First-principles data

Compound & Space group & Case & Functional & Formation energy from the elements [eV/atom] & experiment \\
\hline
Mg$_3$BN$_3$ & P6$_3$/mmc, No. 194 & - & DFT-r2SCAN & -1.04 & - \\
NaCl-type ScSe & - & - & DFT-r2SCAN & -1.80 & - \\
Mn$_3$(SeO$_3$)$_4$ & P2$_1$/c, No. 14 & - & r²SCAN+U+rVV10 & -1.26 & - \\
Ca$_2$NH & R$\bar{3}$m, No. 166 & - & DFT-r2SCAN & -0.95 & - \\
CdGeO3 ilmenite & R-3 & - & DFT-r2SCAN & -1.63 & - \\
La$_2$Te$_5$ & Cmcm, No. 63 & - & r²SCAN+rVV10 & -1.42 & - \\
BaAl4S7 & Pmn21 & - & r²SCAN+rVV10 & -1.54 & - \\
YIn$_2$Sn & P4/mmm, No. 123 & - & r²SCAN+rVV10 & -0.53 & - \\
Fe$_3$NiSi & R$\bar{3}$m, No. 166 & - & DFT-r2SCAN & -0.24 & - \\
SrCu$_3$Ga$_2$ & Cmmm, No. 65 & - & DFT-r2SCAN & -0.24 & - \\
Sr$_2$PbO$_4$ & Pbam, No. 55 & - & DFT-r2SCAN & -2.27 & formation enthalpy -1565 kJ/mol, or -2.317 eV/atom (powder, 298.15 K, isoperibol solution calorimetry in 6M HCl) \\
Sc(CH$_3$PO$_3$)F·H$_2$O & P2$_1$2$_1$2$_1$, No. 19 & - & DFT-r2SCAN & -1.81 & - \\
CsCl-type RuSi & - & - & DFT-r2SCAN & -0.65 & RuSi (phase not stated): formation enthalpy -67 kJ/mol (298 K) \\
delafossite CuScO2 & R-3m & - & DFT-r2SCAN & -2.59 & - \\
Mn$_2$Pd$_3$ & Cmmm, No. 65 & - & DFT-r2SCAN & -0.48 & - \\
Hf$_2$NiSi$_2$ & C2/m, No. 12 & - & DFT-r2SCAN & -0.90 & - \\
YWC$_2$ & Pnma, No. 62 & - & DFT-r2SCAN & -0.38 & - \\
MnPd7 & Fm-3m & - & DFT-r2SCAN & -0.20 & - \\
DyZn & Cmcm, No. 63 & non-spin-polarized & DFT-r2SCAN & -0.35 & - \\
Ba$_3$Pd$_7$B$_2$ & R$\bar{3}$m, No. 166 & - & DFT-r2SCAN & -0.54 & - \\
TaVO$_4$ & I4$_1$md, No. 109 & - & DFT-HSE06 & -2.91 & - \\
YRh$_3$B$_2$ & P6/mmm, No. 191 & - & DFT-r2SCAN & -0.77 & - \\
SnTaS$_2$ & P6$_3$/mmc, No. 194 & - & r²SCAN+rVV10 & -0.97 & - \\
ThSi & Pnma & - & DFT-r2SCAN & -0.72 & formation enthalpy -30.6 kcal/mol (298 K) \\
Bi2(SeO4)(TeO3)2 & C2/c & - & DFT-r2SCAN & -1.12 & - \\
Nb$_5$H$_4$ & I4/m, No. 87 & - & DFT-r2SCAN & -0.24 & - \\
BaAl$_2$O(BO$_3$)$_2$ & R32, No. 155 & - & DFT-r2SCAN & -3.06 & - \\
CuSbSe & Pnma & - & vdW-DF-cx & -0.07 & - \\
ZnSnF6 & R-3 & - & DFT-r2SCAN & -2.69 & - \\
Zn4TeSe3 & R3m & - & DFT-r2SCAN & -0.76 & - \\
Li$_2$BiTe$_3$ & P$\bar{1}$, No. 2 & - & DFT-r2SCAN & -0.63 & - \\
Zr5Co4Ni & P4/mmm & - & DFT-r2SCAN & -0.31 & - \\